Simulation summary

We ran DFT-HSE06 on scheelite-type BaWO4 (I41/a) (-2% biaxial strain in the (100) plane) and found that its volume is 17 A^3/atom.
When Ba5Zn6 (P-6m2) is calculated with DFT-HSE06, the volume is 32 A^3/atom.
We ran DFT-PBEsol on Cs2BaPb2Te4 (C2/m) and found that its volume is 42 A^3/atom.
We ran PET-OMAD-S (machine-learned potential) on Ag7Ge (Fm-3m) and found that its volume is 17 A^3/atom.
When MnCrAs (P4/nmm) is calculated with DFT-PBEsol (remark: doubtful), the volume is 13 A^3/atom.
We ran PET-OMat-S (machine-learned potential) on CuYSTe (P2₁/c) and found that its volume is 22 A^3/atom.
We ran DFT-PBEsol on Y2ZnN (Cmcm) and found that its volume is 18 A^3/atom.
When TiHfGe₂O₈ (Imm2) (-0.75% biaxial strain in the (001) plane) is calculated with DFT-HSE06, the volume is 10 A^3/atom.
We ran r2SCAN+rVV10 on CO₂ (Cmce) (remark: doubtful) and found that its volume is 13 A^3/atom. In experiments on CO2 (Pa-3), the volume is 14.82 Å³/atom (150 K, diffraction).
We ran DFT-r2SCAN on CuTcF₆ (R3̄) (-0.75% biaxial strain in the (0001) plane) and found that its volume is 12 A^3/atom.
When SnHgSeTe (P6₃mc) (at 1.5 GPa) is calculated with rev-vdW-DF2, the volume is 32 A^3/atom.
When AlPt₇ (Fm3̄m) is calculated with DFT-HSE06, the volume is 15 A^3/atom.
We ran DFT-r2SCAN on GeC (P3m1) and found that its volume is 12 A^3/atom.
We ran DFT-r2SCAN on Ba2LaRuO6 (R-3) and found that its volume is 16 A^3/atom. In the lab, Ba2LaRuO6 (P-1) shows a volume of 15.59 Å³/atom (diffraction).
We ran DFT-r2SCAN on Ru₇Ag (Fm3̄m) and found that its volume is 14 A^3/atom.
We ran DFT-HSE06 on NbW3Ni4Ge4 (Pm) and found that its volume is 14 A^3/atom.
We ran DFT-PBEsol on MnSc₂S (Cmcm) and found that its volume is 17 A^3/atom.
We ran DFT-r2SCAN on Ga₂Pd₅Sr (Immm) (-1.2% biaxial strain in the (100) plane) and found that its volume is 18 A^3/atom.
We ran optB88-vdW on 2H-TaS₂ and found that its volume is 20 A^3/atom. Experimentally, it has a volume of 19.18 Å³/atom (diffraction).
We ran r2SCAN+rVV10 on TlSbSe (Cm) and found that its volume is 32 A^3/atom.
We ran DFT-r2SCAN on Cs2PdO2 (Immm) and found that its volume is 20 A^3/atom.
We ran BEEF-vdW on HfTiAu2Cu2In2 (I-4) and found that its volume is 19 A^3/atom.
We ran r2SCAN-L on Cu₂Pd₃Mg (P3̄m1) and found that its volume is 14 A^3/atom.
When AlZnHf₂ (Pmmm) is calculated with GAM, the volume is 18 A^3/atom.